Relaxed structures from a DFT study of interstitial Ni in As2Se3 (P21/c)

They can include metastable forms and reference structures, such as a clean host or a free molecule. Learned potentials proposed many of the starting structures, and made any amorphous part.

A periodic cell (As24NiSe36, charge +2), relaxed in r2SCAN+rVV10:
61
Lattice="0 9.9959 0 0.1042 0 12.0943 12.9675 0 0.0064" pbc="T T T"
As 12.605 6.866 0.106
As 3.882 6.704 0.2
As 8.168 6.72 0.189
Se 4.525 8.788 1.204
Se 8.76 8.808 1.195
Se 0.397 8.955 1.231
Se 1.937 1.959 1.303
Se 10.507 2.043 1.425
Se 6.174 1.974 1.46
Se 2.363 5.859 1.899
Se 6.628 5.868 1.877
Se 11.15 6.088 1.871
As 6.109 7.992 2.895
As 10.338 8.132 2.887
As 1.935 7.968 2.965
As 0.31 2.897 3.221
As 4.765 2.985 3.187
As 9.174 3.075 3.167
Se 12.824 0.765 4.214
Se 4.165 0.864 4.169
Se 8.593 0.966 4.172
Se 4.647 6.998 4.585
Se 9.012 7.016 4.592
Se 0.396 7.055 4.604
Se 10.931 3.799 4.732
Se 1.922 3.744 4.807
Se 6.308 3.787 4.863
As 2.621 1.691 5.853
As 7.014 1.736 5.862
As 11.338 1.734 5.91
As 6.041 8.232 6.179
As 10.373 8.235 6.226
As 1.795 8.261 6.231
Se 11.074 6.182 7.228
Se 2.498 6.208 7.276
Se 6.465 6.176 7.361
Se 4.019 2.901 7.479
Se 8.369 2.956 7.5
Se 12.739 2.966 7.502
Se 8.792 8.997 7.918
Se 0.257 9.098 7.916
Se 4.554 9.192 7.88
As 8.218 6.89 8.935
As 12.622 6.976 8.903
As 4.108 7.056 8.863
As 2.475 1.987 9.115
As 7.045 1.837 9.204
As 11.276 1.973 9.194
Se 6.225 3.88 10.216
Se 2.061 4.097 10.187
Se 10.764 4.097 10.215
Se 11.214 7.988 10.632
Se 6.875 7.927 10.665
Se 2.48 7.995 10.781
Se 4.016 1.006 10.852
Se 8.624 1.164 10.896
Se 12.854 1.17 10.887
As 0.537 3.252 11.884
As 9.217 3.252 11.901
As 4.78 3.09 11.985
Ni 2.259 9.976 12.088

A periodic cell (As24NiSe36, charge +2, atomic moments summing to 1.8 μB), relaxed in r2SCAN+rVV10:
61
Lattice="0 9.9959 0 0.1042 0 12.0943 12.9675 0 0.0064" pbc="T T T"
Ni 2.168 9.991 0.009
As 3.809 6.681 0.146
As 12.513 6.818 0.135
As 8.09 6.763 0.164
Se 4.38 8.815 1.09
Se 8.734 8.819 1.191
Se 0.303 8.867 1.267
Se 1.995 2.061 1.445
Se 6.211 1.992 1.465
Se 10.561 2.019 1.481
Se 6.491 5.967 1.849
Se 2.33 5.843 1.884
Se 11.033 6.015 1.873
As 5.97 8.07 2.882
As 10.303 8.098 2.875
As 1.837 7.935 2.967
As 0.406 2.954 3.234
As 4.827 3.024 3.205
As 9.183 3.057 3.197
Se 12.877 0.816 4.212
Se 4.226 0.905 4.194
Se 8.586 0.949 4.201
Se 0.335 7.012 4.619
Se 4.619 7.03 4.601
Se 8.933 7.03 4.572
Se 10.822 3.793 4.842
Se 1.984 3.782 4.857
Se 6.389 3.815 4.871
As 2.688 1.732 5.887
As 11.368 1.714 5.913
As 7.057 1.766 5.911
As 10.34 8.225 6.2
As 1.741 8.255 6.219
As 6.029 8.275 6.199
Se 2.445 6.203 7.247
Se 11.007 6.175 7.239
Se 6.58 6.197 7.269
Se 4.093 2.975 7.486
Se 8.464 2.962 7.537
Se 12.779 2.958 7.512
Se 8.811 9.044 7.909
Se 0.203 9.082 7.911
Se 4.52 9.172 7.9
As 8.217 6.934 8.913
As 4.021 7.034 8.869
As 12.569 6.963 8.905
As 2.593 2.051 9.14
As 7.093 1.893 9.234
As 11.428 1.919 9.232
Se 6.364 3.976 10.236
Se 2.1 4.145 10.219
Se 10.909 4.027 10.259
Se 6.835 7.972 10.627
Se 11.186 7.996 10.644
Se 2.436 7.926 10.66
Se 4.13 1.119 10.838
Se 8.661 1.171 10.918
Se 13.018 1.17 11.02
As 9.309 3.227 11.943
As 4.883 3.171 11.973
As 0.623 3.304 11.957

A periodic cell (As24NiSe36, charge +4), relaxed in r2SCAN+rVV10:
61
Lattice="0 9.9959 0 0.1042 0 12.0943 12.9675 0 0.0064" pbc="T T T"
As 3.753 6.673 0.101
As 12.532 6.876 0.114
As 8.049 6.745 0.176
Se 4.308 8.81 1.086
Se 8.618 8.809 1.238
Se 0.381 8.931 1.268
Se 2.047 1.942 1.39
Se 6.24 1.949 1.439
Se 10.573 2 1.442
Se 2.297 5.796 1.845
Se 6.379 5.926 1.794
Se 11.068 6.077 1.862
As 5.916 8.004 2.873
As 10.25 8.12 2.882
As 1.886 7.867 2.981
As 4.841 2.965 3.181
As 9.244 3.037 3.179
As 0.317 2.889 3.266
Se 12.871 0.728 4.225
Se 4.261 0.86 4.205
Se 8.652 0.95 4.214
Se 0.333 7.015 4.626
Se 4.579 7.007 4.618
Se 8.911 6.996 4.568
Se 11.01 3.761 4.745
Se 1.962 3.735 4.827
Se 6.407 3.808 4.814
As 2.688 1.684 5.863
As 11.386 1.673 5.916
As 7.09 1.78 5.893
As 10.301 8.191 6.195
As 1.737 8.264 6.224
As 6.002 8.292 6.18
Se 2.459 6.212 7.261
Se 6.4 6.205 7.34
Se 10.972 6.161 7.275
Se 4.085 2.942 7.462
Se 8.476 2.979 7.52
Se 12.817 2.952 7.476
Se 8.744 9.025 7.876
Se 0.165 9.098 7.879
Se 4.511 9.229 7.87
As 4.098 7.068 8.822
As 8.149 6.94 8.914
As 12.545 6.994 8.908
As 2.535 2.082 9.104
As 7.138 1.852 9.206
As 11.476 1.962 9.223
Se 6.31 3.89 10.226
Se 2.137 4.156 10.238
Se 11.021 4.044 10.298
Se 6.813 7.979 10.648
Se 2.382 8.003 10.69
Se 11.154 8.017 10.653
Se 4.051 1.024 10.812
Se 8.77 1.169 10.853
Se 0.114 1.143 10.997
As 9.341 3.235 11.91
As 4.855 3.081 11.977
As 0.68 3.276 11.984
Ni 2.27 9.975 12.085

A periodic cell (As24NiSe36), relaxed in r2SCAN+rVV10 with forces of up to 0.12 eV/Å left:
61
Lattice="0 9.9959 0 0.1042 0 12.0943 12.9675 0 0.0064" pbc="T T T"
As 3.866 6.761 0.115
As 8.134 6.759 0.142
As 12.427 6.76 0.116
Se 0.178 8.781 1.2
Se 4.446 8.798 1.208
Se 8.789 8.812 1.187
Se 1.912 2.072 1.383
Se 10.554 2.047 1.481
Se 6.208 2.051 1.463
Se 2.185 5.823 1.707
Se 10.93 5.91 1.848
Se 6.621 5.913 1.861
Ni 2.64 3.829 2.779
As 1.716 7.952 2.877
As 6.035 8.026 2.869
As 10.353 8.026 2.862
As 4.775 2.994 3.199
As 9.141 3.042 3.204
As 0.456 3.144 3.222
Se 0.039 0.923 4.208
Se 4.223 0.868 4.233
Se 8.522 0.916 4.171
Se 0.304 6.972 4.59
Se 4.632 7.008 4.586
Se 8.946 7.001 4.575
Se 6.327 3.823 4.882
Se 10.702 3.776 4.894
Se 2.061 3.88 5.012
As 2.741 1.716 5.947
As 11.426 1.705 5.886
As 7.032 1.767 5.902
As 1.704 8.234 6.185
As 6.039 8.235 6.186
As 10.342 8.226 6.184
Se 6.693 6.179 7.23
Se 11.013 6.184 7.239
Se 2.383 6.204 7.255
Se 4.168 2.942 7.536
Se 12.77 2.948 7.524
Se 8.462 2.969 7.501
Se 0.182 9.098 7.882
Se 4.536 9.094 7.9
Se 8.835 9.088 7.897
As 3.962 6.975 8.903
As 8.254 6.968 8.903
As 12.566 6.988 8.911
As 2.753 1.942 9.239
As 7.045 1.973 9.231
As 11.34 1.954 9.234
Se 2.154 4.084 10.172
Se 6.475 4.095 10.225
Se 10.751 4.077 10.218
Se 2.56 7.978 10.63
Se 6.844 7.983 10.623
Se 11.148 8.016 10.618
Se 4.321 1.189 10.92
Se 8.595 1.198 10.932
Se 12.908 1.207 10.93
As 0.611 3.289 11.884
As 4.931 3.266 11.93
As 9.25 3.253 11.962

A periodic cell (As24NiSe36, charge +1, atomic moments summing to 0.9 μB), relaxed in r2SCAN+rVV10 with forces of up to 0.10 eV/Å left:
61
Lattice="0 9.9959 0 0.1042 0 12.0943 12.9675 0 0.0064" pbc="T T T"
As 12.556 6.81 0.123
As 3.851 6.699 0.188
As 8.145 6.73 0.171
Se 4.458 8.797 1.183
Se 8.775 8.809 1.174
Se 0.341 8.885 1.207
Se 1.931 2.023 1.388
Se 6.181 1.984 1.455
Se 10.524 2.04 1.456
Se 2.336 5.85 1.892
Se 6.611 5.876 1.867
Se 11.085 6.024 1.877
As 1.864 7.971 2.937
As 6.071 8.002 2.876
As 10.345 8.102 2.867
As 0.416 2.956 3.199
As 4.782 3 3.184
As 9.133 3.058 3.179
Se 12.842 0.835 4.187
Se 4.18 0.881 4.169
Se 8.552 0.931 4.164
Se 0.352 7.033 4.591
Se 4.654 6.997 4.586
Se 8.995 7.029 4.58
Se 1.988 3.772 4.841
Se 10.748 3.811 4.831
Se 6.333 3.789 4.863
As 2.657 1.713 5.876
As 7.013 1.731 5.874
As 11.337 1.742 5.892
As 1.758 8.246 6.205
As 6.046 8.224 6.195
As 10.376 8.236 6.213
Se 2.431 6.192 7.246
Se 11.048 6.177 7.228
Se 6.64 6.159 7.26
Se 4.064 2.925 7.491
Se 8.389 2.937 7.512
Se 12.732 2.965 7.501
Se 8.834 9.029 7.924
Se 0.24 9.079 7.916
Se 4.538 9.12 7.904
As 8.252 6.907 8.917
As 4.003 7.001 8.891
As 12.602 6.961 8.908
As 2.552 1.987 9.146
As 7.037 1.862 9.222
As 11.318 1.959 9.21
Se 6.297 3.939 10.213
Se 2.086 4.11 10.192
Se 10.772 4.078 10.227
Se 6.859 7.927 10.638
Se 11.205 7.979 10.638
Se 2.485 7.938 10.698
Se 4.076 1.077 10.876
Se 8.612 1.165 10.914
Se 12.924 1.165 10.908
As 9.234 3.241 11.927
As 0.569 3.262 11.896
As 4.829 3.15 11.969
Ni 2.26 9.98 12.088

A periodic cell (As24NiSe36, charge +3, atomic moments summing to 0.9 μB), relaxed in r2SCAN+rVV10 with forces of up to 0.12 eV/Å left:
61
Lattice="0 9.9959 0 0.1042 0 12.0943 12.9675 0 0.0064" pbc="T T T"
As 3.786 6.682 0.144
As 12.539 6.864 0.097
As 8.07 6.747 0.17
Se 4.385 8.805 1.104
Se 8.662 8.814 1.207
Se 0.351 8.924 1.266
Se 2.022 1.962 1.37
Se 10.576 2.001 1.444
Se 6.233 1.95 1.453
Se 6.443 5.928 1.822
Se 11.072 6.079 1.848
Se 2.308 5.806 1.868
As 5.96 8.02 2.884
As 10.258 8.118 2.871
As 1.894 7.899 2.968
As 4.833 2.975 3.186
As 9.249 3.043 3.182
As 0.329 2.901 3.264
Se 12.877 0.748 4.237
Se 4.236 0.865 4.194
Se 8.649 0.953 4.205
Se 0.342 7.026 4.602
Se 4.577 6.993 4.591
Se 8.936 6.995 4.574
Se 11.014 3.785 4.743
Se 1.971 3.74 4.818
Se 6.391 3.788 4.843
As 2.68 1.695 5.867
As 11.391 1.708 5.93
As 7.079 1.757 5.891
As 10.317 8.215 6.194
As 1.742 8.255 6.218
As 5.994 8.259 6.164
Se 10.989 6.182 7.247
Se 2.454 6.21 7.267
Se 6.393 6.184 7.344
Se 4.08 2.927 7.48
Se 8.456 2.975 7.515
Se 12.818 2.966 7.5
Se 8.745 9.014 7.882
Se 0.19 9.094 7.892
Se 4.506 9.212 7.859
As 4.089 7.057 8.822
As 8.144 6.93 8.915
As 12.556 6.984 8.902
As 2.53 2.05 9.114
As 7.133 1.854 9.218
As 11.434 1.945 9.21
Se 6.309 3.89 10.241
Se 2.121 4.144 10.216
Se 10.95 4.037 10.272
Se 6.811 7.974 10.647
Se 11.159 8.014 10.637
Se 2.406 7.988 10.712
Se 4.077 1.033 10.817
Se 8.729 1.166 10.884
Se 13.003 1.151 10.989
As 9.317 3.232 11.923
As 0.642 3.272 11.944
As 4.849 3.093 11.992
Ni 2.268 9.975 12.088

A periodic cell (As24NiSe36, charge -2), relaxed in r2SCAN+rVV10:
61
Lattice="0 9.9959 0 0.1042 0 12.0943 12.9675 0 0.0064" pbc="T T T"
As 12.343 6.75 0.135
As 3.797 6.839 0.13
As 7.983 6.833 0.168
As 4.709 3.513 0.386
Se 6.82 2.654 1.101
Se 0.109 8.759 1.211
Se 8.649 8.915 1.158
Se 4.268 8.91 1.26
Se 1.788 1.953 1.366
Se 10.585 2.098 1.407
Se 2.27 5.792 1.789
Se 10.796 5.959 1.847
Se 6.468 6.028 1.904
Ni 3.488 3.282 2.328
As 10.206 8.092 2.831
As 1.655 7.904 2.892
As 5.846 8.121 2.925
As 5.298 2.187 3.047
As 0.48 2.953 3.181
As 9.257 3.078 3.166
Se 8.688 0.939 4.129
Se 12.953 0.849 4.214
Se 2.455 3.68 4.478
Se 4.543 6.9 4.595
Se 0.203 6.954 4.6
Se 8.82 7.071 4.554
Se 4.15 0.443 4.792
Se 6.25 3.614 4.753
Se 10.893 3.816 4.814
As 7.205 1.731 5.899
As 11.454 1.771 5.921
As 2.721 1.754 6.045
As 1.669 8.127 6.199
As 5.869 8.218 6.207
As 10.179 8.324 6.193
Se 6.511 6.112 7.227
Se 10.845 6.244 7.208
Se 8.649 3.083 7.3
Se 2.245 6.045 7.25
Se 12.923 2.987 7.43
Se 4.182 3.007 7.596
Se 8.629 9.1 7.847
Se 4.329 8.952 7.95
Se 0.134 9.06 7.865
As 3.823 6.809 8.934
As 8.088 6.819 8.902
As 12.443 6.955 8.868
As 11.372 2.057 9.122
As 7.249 2.308 9.137
As 2.861 2.038 9.404
Se 11.017 4.207 10.086
Se 7.013 4.428 10.157
Se 2.091 4.136 10.314
Se 2.43 7.932 10.623
Se 6.721 7.984 10.595
Se 11.069 7.976 10.615
Se 8.907 1.333 10.682
Se 12.88 1.181 10.842
Se 4.488 1.504 11.096
As 9.245 3.429 11.777
As 0.437 3.252 11.874

A periodic cell (As24NiSe36, charge -1, atomic moments summing to 0.8 μB), relaxed in r2SCAN+rVV10 with forces of up to 0.12 eV/Å left:
61
Lattice="0 9.9959 0 0.1042 0 12.0943 12.9675 0 0.0064" pbc="T T T"
As 12.383 6.736 0.111
As 3.818 6.818 0.055
As 8.046 6.812 0.127
As 4.715 3.458 0.299
Se 0.158 8.74 1.197
Se 4.33 8.844 1.215
Se 8.726 8.857 1.183
Se 10.599 2.016 1.418
Se 6.403 2.08 1.428
Se 1.83 1.95 1.451
Se 2.227 5.771 1.67
Se 6.515 5.947 1.821
Se 10.859 5.91 1.829
Ni 3.253 3.667 2.254
As 10.28 8.032 2.841
As 1.691 7.898 2.875
As 5.923 8.039 2.858
As 9.229 3.045 3.134
As 0.338 2.884 3.167
As 5.057 2.806 3.251
Se 12.863 0.79 4.229
Se 8.645 0.928 4.15
Se 4.42 0.688 4.478
Se 2.179 3.733 4.593
Se 0.235 6.932 4.567
Se 4.583 6.941 4.568
Se 8.872 7.015 4.552
Se 10.83 3.793 4.815
Se 6.526 3.834 4.901
As 2.808 1.74 5.904
As 11.349 1.731 5.926
As 7.227 1.793 5.942
As 1.665 8.165 6.144
As 5.98 8.231 6.161
As 10.241 8.279 6.169
Se 2.318 6.121 7.204
Se 10.888 6.213 7.219
Se 6.545 6.163 7.263
Se 8.704 3.043 7.426
Se 12.826 2.928 7.481
Se 4.138 3.022 7.516
Se 8.7 9.099 7.816
Se 4.43 9.04 7.865
Se 0.16 9.051 7.852
As 3.881 6.917 8.884
As 8.127 6.886 8.919
As 12.485 6.956 8.868
As 11.382 1.956 9.207
As 7.175 2.325 9.206
As 2.798 2.025 9.33
Se 10.91 4.111 10.196
Se 6.941 4.446 10.199
Se 2.104 4.136 10.278
Se 2.473 7.989 10.584
Se 6.778 8.036 10.612
Se 11.108 7.984 10.606
Se 8.688 1.276 10.832
Se 12.948 1.135 10.88
Se 4.353 1.433 11.051
As 0.521 3.215 11.89
As 9.265 3.341 11.863

A periodic cell (As24NiSe36, charge +1, atomic moments summing to 0.9 μB), relaxed in r2SCAN+rVV10 with forces of up to 0.19 eV/Å left:
61
Lattice="0 9.9959 0 0.1042 0 12.0943 12.9675 0 0.0064" pbc="T T T"
As 8.096 6.766 0.141
As 3.824 6.778 0.152
As 12.448 6.782 0.152
Se 0.138 8.812 1.219
Se 4.463 8.834 1.193
Se 8.754 8.81 1.197
Se 6.219 2.043 1.469
Se 1.916 2.06 1.512
Se 10.537 2.064 1.472
Se 10.921 5.917 1.845
Se 2.302 5.928 1.859
Se 6.575 5.926 1.859
As 1.744 8.049 2.856
As 6.018 8.042 2.877
As 10.311 8.011 2.87
As 4.813 3.046 3.199
As 0.46 3.053 3.206
As 9.1 3.072 3.186
Se 12.833 0.905 4.146
Se 4.23 0.911 4.173
Se 8.55 0.925 4.155
Se 0.355 7.045 4.597
Se 4.604 7.011 4.589
Se 8.908 6.969 4.583
Se 2.004 3.803 4.911
Se 6.382 3.804 4.885
Se 10.656 3.827 4.884
As 11.274 1.714 5.823
As 2.726 1.739 5.889
As 7.048 1.735 5.898
As 1.798 8.234 6.163
As 6.011 8.227 6.195
As 10.297 8.223 6.161
Se 6.678 6.181 7.247
Se 2.316 6.208 7.285
Se 11.071 6.23 7.267
Se 12.75 2.922 7.428
Se 8.451 2.947 7.518
Se 4.128 2.991 7.487
Se 13.021 9.195 7.72
Se 4.515 9.097 7.917
Se 8.816 9.084 7.894
Ni 0.649 1.211 8.766
As 3.932 6.987 8.929
As 8.233 6.973 8.921
As 12.583 7.102 8.944
As 7.048 1.936 9.24
As 11.26 1.868 9.254
As 2.732 2.141 9.263
Se 6.425 4.06 10.21
Se 10.854 4.059 10.219
Se 2.103 4.207 10.328
Se 2.533 8.015 10.64
Se 6.816 8 10.624
Se 11.142 8.042 10.654
Se 4.192 1.207 10.944
Se 8.628 1.223 10.933
Se 12.928 1.111 10.989
As 9.292 3.302 11.936
As 0.617 3.256 11.997
As 4.928 3.267 11.955

A periodic cell (As24NiSe36, charge -1, atomic moments summing to 0.5 μB), relaxed in r2SCAN+rVV10 with forces of up to 0.11 eV/Å left:
61
Lattice="0 9.9959 0 0.1042 0 12.0943 12.9675 0 0.0064" pbc="T T T"
As 8.195 6.776 0.147
As 3.908 6.656 0.161
As 12.589 6.837 0.152
Se 4.395 8.817 1.197
Se 8.903 8.82 1.172
Se 0.198 8.897 1.281
Se 10.555 2.031 1.505
Se 1.949 2.072 1.484
Se 6.218 2.1 1.471
Se 2.285 5.826 1.922
Se 11.044 5.898 1.854
Se 6.696 5.981 1.887
As 6.031 8.12 2.817
As 10.447 8.009 2.855
As 1.745 8.075 2.908
As 0.53 3.035 3.205
As 4.82 3.074 3.212
As 9.156 3.055 3.22
Se 4.267 0.942 4.194
Se 8.548 0.942 4.218
Se 12.89 0.917 4.225
Se 0.325 7.022 4.594
Se 8.992 7.02 4.56
Se 4.702 7.053 4.561
Se 2.075 3.804 4.901
Se 10.722 3.807 4.9
Se 6.393 3.855 4.888
As 2.747 1.749 5.936
As 7.038 1.8 5.934
As 11.392 1.755 5.947
As 1.742 8.233 6.169
As 6.114 8.237 6.177
As 10.398 8.221 6.173
Se 2.418 6.176 7.196
Se 6.762 6.184 7.23
Se 11.031 6.172 7.236
Se 4.127 2.929 7.559
Se 12.798 2.942 7.568
Se 8.458 2.987 7.552
Se 0.219 9.079 7.862
Se 4.582 9.102 7.863
Se 8.891 9.093 7.895
As 3.979 6.981 8.854
As 8.307 6.986 8.914
As 12.628 6.96 8.882
As 2.747 1.781 9.218
As 11.395 1.917 9.294
As 7.04 1.987 9.272
Se 6.448 4.114 10.252
Se 10.819 4.067 10.256
Se 1.99 4.241 10.319
Se 2.562 8.026 10.521
Se 6.896 7.995 10.633
Se 11.229 7.966 10.593
Se 4.302 1.176 10.896
Se 12.949 1.152 10.949
Se 8.592 1.202 10.958
Ni 1.853 6.142 11.765
As 4.899 3.28 11.946
As 0.592 3.291 11.977
As 9.288 3.257 11.97

A periodic cell (As24NiSe36, charge -2), relaxed in r2SCAN+rVV10 with forces of up to 0.17 eV/Å left:
61
Lattice="0 9.9959 0 0.1042 0 12.0943 12.9675 0 0.0064" pbc="T T T"
As 12.38 6.481 0.141
As 3.763 6.7 0.141
As 8.283 6.713 0.175
Ni 11.381 3.984 0.252
Se 4.474 8.757 1.142
Se 0.029 8.834 1.176
Se 8.84 8.859 1.218
Se 6.292 1.997 1.441
Se 1.973 2.016 1.481
Se 10.632 2.022 1.5
Se 10.942 5.744 1.828
Se 2.199 5.942 1.839
Se 6.693 5.893 1.846
As 6.075 8.025 2.807
As 1.588 8.128 2.775
As 10.42 8.384 2.894
As 0.573 3.037 3.18
As 4.875 3.019 3.156
As 9.233 3.03 3.211
Se 4.293 0.915 4.191
Se 8.643 0.907 4.213
Se 12.974 0.921 4.213
Se 4.662 7.025 4.537
Se 0.251 7.054 4.546
Se 8.98 7.156 4.536
Se 2.168 3.84 4.826
Se 6.415 3.837 4.833
Se 10.81 3.842 4.849
As 2.763 1.784 5.897
As 7.075 1.789 5.891
As 11.448 1.778 5.897
As 1.687 8.21 6.147
As 6.079 8.193 6.175
As 10.344 8.276 6.168
Se 6.683 6.14 7.234
Se 2.393 6.164 7.192
Se 10.974 6.192 7.185
Se 4.171 2.971 7.514
Se 8.489 2.963 7.505
Se 12.856 2.963 7.487
Se 0.207 9.043 7.892
Se 4.54 9.069 7.878
Se 8.806 9.068 7.911
As 8.28 6.932 8.903
As 12.524 6.913 8.89
As 3.927 6.957 8.881
As 11.429 1.835 9.145
As 7.17 1.878 9.244
As 2.733 1.956 9.217
Se 10.895 4.136 10.106
Se 6.481 4.005 10.192
Se 2.139 4.074 10.22
Se 11.107 7.839 10.614
Se 2.494 7.929 10.608
Se 6.897 7.875 10.661
Se 12.958 1.065 10.775
Se 4.293 1.155 10.892
Se 8.789 1.196 10.874
As 0.603 3.15 11.924
As 4.983 3.202 11.926
As 9.303 3.394 11.886

A periodic cell (As24NiSe36, charge -2), relaxed in r2SCAN+rVV10:
61
Lattice="0 9.9959 0 0.1042 0 12.0943 12.9675 0 0.0064" pbc="T T T"
As 3.835 6.729 0.089
As 8.075 6.809 0.107
As 12.403 6.661 0.156
Se 4.362 8.828 1.125
Se 0.087 8.738 1.174
Se 8.781 8.853 1.155
Se 6.127 2.106 1.398
Ni 2.788 3.404 1.443
Se 10.504 2.036 1.452
Se 2.493 5.751 1.849
Se 6.547 5.978 1.822
Se 1.872 1.336 1.918
Se 10.841 5.866 1.856
As 10.31 8.012 2.843
As 5.958 8.104 2.797
As 1.628 8.094 2.887
As 4.658 2.89 3.097
As 9.157 3.031 3.194
As 0.367 2.571 3.261
Se 8.482 0.947 4.189
Se 4.329 0.817 4.313
Se 12.646 0.635 4.547
Se 8.861 7.022 4.546
Se 4.581 7.096 4.533
Se 0.253 6.965 4.558
Se 6.213 3.877 4.743
Se 1.904 3.637 4.865
Se 10.781 3.774 4.85
As 6.969 1.874 5.873
As 2.751 1.695 5.962
As 11.185 1.768 6.127
As 1.608 8.244 6.136
As 6.003 8.315 6.147
As 10.271 8.229 6.179
Se 2.333 6.194 7.152
Se 6.582 6.231 7.169
Se 10.897 6.158 7.24
Se 4.154 3.022 7.441
Se 8.447 3.12 7.367
Se 12.754 2.962 7.604
Se 8.76 9.089 7.84
Se 0.109 9.036 7.908
Se 4.458 9.11 7.868
As 8.15 6.889 8.891
As 12.503 6.908 8.893
As 3.881 6.965 8.853
As 2.715 2.015 9.17
As 7.025 2.368 9.218
As 11.614 1.997 9.532
Se 2.248 4.254 9.987
Se 6.826 4.509 10.17
Se 10.858 4.133 10.348
Se 2.448 7.914 10.595
Se 11.149 7.937 10.639
Se 6.812 8.04 10.588
Se 4.253 1.247 10.839
Se 8.549 1.316 10.834
Se 0.356 1.434 11.153
As 9.197 3.322 11.939
As 4.635 3.325 12.003
As 1.14 3.596 12.044

A periodic cell (As24NiSe36, charge -1, atomic moments summing to 0.5 μB), relaxed in r2SCAN+rVV10 with forces of up to 0.17 eV/Å left:
61
Lattice="0 9.9959 0 0.1042 0 12.0943 12.9675 0 0.0064" pbc="T T T"
As 3.8 6.731 0.123
As 12.478 6.65 0.125
As 8.2 6.736 0.156
Ni 11.33 3.889 0.291
Se 4.481 8.787 1.145
Se 0.136 8.822 1.151
Se 8.802 8.841 1.191
Se 6.279 1.996 1.443
Se 1.942 2.006 1.466
Se 10.597 1.99 1.535
Se 11.069 5.761 1.793
Se 2.272 5.921 1.838
Se 6.649 5.896 1.847
As 6.051 8.023 2.824
As 1.681 8.071 2.806
As 10.358 8.237 2.876
As 0.548 3.023 3.177
As 4.868 3.012 3.159
As 9.201 3.037 3.224
Se 4.284 0.903 4.175
Se 8.592 0.918 4.214
Se 12.948 0.91 4.204
Se 0.286 7.032 4.537
Se 4.643 7.015 4.547
Se 8.973 7.09 4.537
Se 2.139 3.812 4.827
Se 6.403 3.832 4.845
Se 10.781 3.83 4.868
As 2.773 1.767 5.895
As 7.057 1.782 5.901
As 11.432 1.765 5.9
As 1.7 8.221 6.149
As 6.057 8.209 6.164
As 10.363 8.255 6.159
Se 2.378 6.17 7.191
Se 6.701 6.16 7.218
Se 11.001 6.191 7.198
Se 4.17 2.971 7.512
Se 8.477 2.969 7.506
Se 12.859 2.963 7.476
Se 0.207 9.062 7.875
Se 4.542 9.054 7.882
Se 8.836 9.057 7.896
As 3.93 6.94 8.876
As 8.275 6.937 8.897
As 12.557 6.944 8.892
As 7.148 1.891 9.245
As 11.434 1.912 9.162
As 2.734 1.965 9.221
Se 10.894 4.158 10.136
Se 6.485 4.018 10.198
Se 2.129 4.078 10.214
Se 6.878 7.921 10.634
Se 11.148 7.907 10.618
Se 2.524 7.955 10.595
Se 12.973 1.091 10.804
Se 4.293 1.167 10.896
Se 8.779 1.192 10.871
As 0.585 3.155 11.919
As 4.98 3.213 11.929
As 9.267 3.346 11.924

A periodic cell (As24NiSe36, charge +1, atomic moments summing to 0.9 μB), relaxed in r2SCAN+rVV10 with forces of up to 0.24 eV/Å left:
61
Lattice="0 9.9959 0 0.1042 0 12.0943 12.9675 0 0.0064" pbc="T T T"
As 3.896 6.77 0.102
As 8.118 6.767 0.144
As 12.401 6.78 0.104
Se 0.188 8.774 1.209
Se 4.421 8.791 1.229
Se 8.765 8.817 1.195
Se 6.247 2.031 1.448
Se 1.918 2.104 1.382
Se 10.578 2.058 1.476
Se 2.147 5.82 1.664
Se 10.913 5.923 1.839
Se 6.605 5.902 1.86
Ni 2.764 3.832 2.735
As 1.711 7.911 2.885
As 6.032 8.008 2.877
As 10.329 8.028 2.867
As 4.842 2.864 3.225
As 0.419 3.126 3.202
As 9.171 3.067 3.197
Se 8.542 0.944 4.17
Se 12.989 0.935 4.186
Se 4.214 0.79 4.273
Se 0.284 6.959 4.6
Se 4.635 6.992 4.596
Se 8.931 6.994 4.579
Se 6.301 3.806 4.896
Se 10.748 3.788 4.884
Se 2.068 3.909 4.946
As 7.051 1.749 5.91
As 11.423 1.711 5.89
As 2.748 1.761 5.945
As 1.7 8.217 6.187
As 6.043 8.224 6.192
As 10.325 8.223 6.184
Se 6.688 6.175 7.241
Se 11.003 6.185 7.244
Se 2.365 6.196 7.272
Se 12.777 2.946 7.518
Se 4.162 2.953 7.549
Se 8.456 2.973 7.507
Se 0.185 9.098 7.878
Se 4.531 9.098 7.899
Se 8.814 9.083 7.897
As 3.968 6.98 8.902
As 8.252 6.965 8.916
As 12.546 7.002 8.917
As 11.345 1.938 9.232
As 7.058 1.968 9.241
As 2.725 1.954 9.251
Se 2.127 4.099 10.185
Se 6.484 4.093 10.228
Se 10.792 4.084 10.199
Se 2.573 7.984 10.637
Se 6.83 7.994 10.624
Se 11.127 8.043 10.619
Se 8.625 1.211 10.934
Se 12.911 1.197 10.931
Se 4.276 1.22 10.959
As 0.554 3.309 11.86
As 4.955 3.293 11.941
As 9.289 3.275 11.947
